First-principles data

| Compound | Symmetry | Case | experiment | Method | Result |
|---|---|---|---|---|---|
| PdF$_{4}$ | No. 92 | - | PdF4 (Fdd2): volume 12.57 Å³/atom (diffraction) | r2SCAN meta-GGA | mean atomic volume 13.4 Å^3/atom |
| Li7NbO6 | R3 | - | - | HSE06 hybrid DFT | calculated energy gap 5.36 eV |
| Ag$_{2}$NaF$_{3}$ | No. 166 | - | - | r2SCAN meta-GGA | mean atomic volume 13.6 Å^3/atom |
| SnMgLi | No. 216 | - | - | DFT (PBE) | ρ 3.28 g/cm3; decomposition energy (negative if stable) 124 meV per atom; cohesive energy (E$_{coh}$) 2.26 eV per atom; Fermi-level density of states 0.56 per eV per atom |
| Rb$_{4}$N$_{8}$S$_{2}$ | No. 25 | - | - | HSE06 hybrid DFT | calculated lowest direct bandgap 3.07 eV |
| CsCoO2 | I-42d | element: Co | - | r²SCAN+U+V (U and V by linear response) | E$_{g}$ (r2SCAN+U+V) 3.81 eV |
| Li2CoCrO4 | P3m1 | - | - | r²SCAN+U | ρ 4.66 g/cm3 |
| Li2VN2 | Ibam | - | - | HSE06 hybrid DFT | calculated lowest direct bandgap 1.04 eV |
| Sn$_{4}$RbCs$_{3}$ | No. 160 | - | - | r2SCAN meta-GGA | calculated energy gap 0.81 eV |
| SnCsBSe$_{3}$ | No. 146 | - | - | r²SCAN+rVV10 | net magnetization 0.00 μB/atom |
| BaCs$_{2}$I$_{4}$ | No. 122 | - | BaCs2I4 (phase not stated): density 4.5 g/cm³ (Eu-doped) | r²SCAN+rVV10 | ρ 4.63 g/cm3; cohesive energy (E$_{coh}$) 3.28 eV per atom |
| CeCoNi₄ | Cmmm | - | - | r2SCAN meta-GGA | net magnetization 0.37 μB/atom |
| GaZnNi$_{2}$ | No. 225 | - | - | r2SCAN meta-GGA | mean atomic volume 11.7 Å^3/atom |
| Sr3SnH2 | Cmcm | - | - | HSE06 hybrid DFT | calculated lowest direct bandgap 0.57 eV |
| CoCs$_{2}$O$_{3}$ | No. 63 | - | - | r²SCAN+U | maximum atomic magnetic moment μ$_{max}$ 2.85 Bohr magnetons; saturation magnetization 0.00 T; energy by which FM order is favored over the best competing order -296 meV per magnetic atom |
| BaBeP2O7 | C2 | - | - | r2SCAN meta-GGA | E$_{f}$ -2.82 eV per atom |
| W2Ni3As | P63/mmc | - | - | r2SCAN meta-GGA | mean atomic volume 12.4 Å^3/atom |
| FeNaO$_{2}$ | No. 122 | transition: Néel | - | r²SCAN+U fit to orders, mean field | mean-field Néel temperature T_N from energy mapping 1145 K |
| Ni$_{6}$Bi$_{2}$O$_{11}$ | No. 2 | - | - | r²SCAN+U | mean atomic volume 11.6 Å^3/atom |
| NbCrSc$_{2}$N$_{4}$ | No. 194 | - | - | r2SCAN meta-GGA | ρ 5.81 g/cm3; decomposition energy (negative if stable) -11 meV per atom; cohesive energy (E$_{coh}$) 6.35 eV per atom; Fermi-level density of states 0.01 per eV per atom |
| K$_{2}$BH$_{5}$ | No. 160 | - | - | DFT (PBE) | ρ 1.26 g/cm3; decomposition energy (negative if stable) 20 meV per atom; cohesive energy (E$_{coh}$) 2.75 eV per atom |
| Be$_{5}$O$_{2}$N$_{2}$ | No. 115 | - | - | DFT (PBE) | mean atomic volume 7.0 Å^3/atom |
| EuNaAsS$_{4}$ | No. 40 | - | volume 24.06 Å³/atom (100 K, diffraction) | DFT (PBE) | mean atomic volume 24.5 Å^3/atom |
| TlLu₂AsSe₂ | P3̄m1 | gap: HSE06, wavelength: 589, thickness: 500 | - | an independent-particle absorption spectrum (r²SCAN, shifted to HSE06's gap) | calculated absorption onset relative to the band gap 1.46 eV; polarization anisotropy of the absorption onset 0.04 eV; optical absorption coefficient α at 589 nm 0.00 per μm; theoretical maximum solar cell efficiency for a film 500 nm thick 4.0 %; refractive index at 589 nm 3.59; optical anisotropy Δn (589 nm) 0.029 |
| FeMn$_{3}$Sc$_{2}$ | No. 63 | - | - | r2SCAN meta-GGA | E$_{f}$ -0.07 eV per atom |
| VLiO$_{2}$ | No. 88 | - | - | HSE06 hybrid DFT | E$_{f}$ -2.58 eV per atom |
| MnTeO3 | Pnma | - | - | r²SCAN+U | maximum atomic magnetic moment μ$_{max}$ 4.26 Bohr magnetons; saturation magnetization 0.00 T; energy by which FM order is favored over the best competing order -18 meV per magnetic atom |
| CuMnGe | No. 156 | - | - | r2SCAN meta-GGA | calculated energy gap 0.00 eV |
| GdRbO$_{2}$ | No. 166 | - | - | r2SCAN meta-GGA | ρ 6.44 g/cm3; decomposition energy (negative if stable) -113 meV per atom; cohesive energy (E$_{coh}$) 5.48 eV per atom |
| MnZn2As2 | Pmmn | transition: Néel | - | r²SCAN+rVV10 fit to orders, mean field | mean-field Néel temperature T_N from energy mapping 1311 K |
| Mg$_{2}$OF$_{2}$ | No. 164 | - | - | r²SCAN+rVV10 | E$_{f}$ -3.45 eV per atom |
| HfPt$_{2}$Si | No. 194 | - | - | r2SCAN meta-GGA | E$_{f}$ -1.03 eV per atom |